{"compound": "CrSe4Te2W2", "space_group": "P3m1, no. 156", "method": "r²SCAN+rVV10", "a-axis length [Å]": 3.351, "lattice parameter c [Å]": 20.79, "mass density [g/cm³]": 8.137, "average nearest-neighbor distance [Å]": 2.560, "minimum first-shell distance around W [Å]": 2.544, "longest W–X distance (X = first-shell neighbor) [Å]": 2.544}
{"compound": "AgF2H", "space_group": "R-3m", "method": "PBEsol", "a-axis length [Å]": 3.692, "lattice parameter c [Å]": 14.04, "mass density [g/cm³]": 4.412, "average nearest-neighbor distance [Å]": 1.470, "minimum first-shell distance around Ag [Å]": 2.444, "longest Ag–X distance (X = first-shell neighbor) [Å]": 2.444}
{"compound": "willemite-type GeO4Zn2", "system": "-2% uniaxial strain along [0001]", "method": "HSE06", "a-axis length [Å]": 14.39, "lattice parameter c [Å]": 9.361, "mass density [g/cm³]": 4.763, "average nearest-neighbor distance [Å]": 1.804, "minimum first-shell distance around Zn [Å]": 1.939, "longest Zn–X distance (X = first-shell neighbor) [Å]": 1.982, "expt.": "unstrained GeO4Zn2 (R-3): a = 14.27, c = 9.581 Å (diffraction), density 4.823 g/cm³"}
{"compound": "GeI3", "space_group": "R-3", "system": "at 2 GPa", "method": "HSE06+D3", "a-axis length [Å]": 6.949, "lattice parameter c [Å]": 21.59, "mass density [g/cm³]": 5.003, "average nearest-neighbor distance [Å]": 2.478, "minimum first-shell distance around I [Å]": 2.498, "longest I–X distance (X = first-shell neighbor) [Å]": 2.498}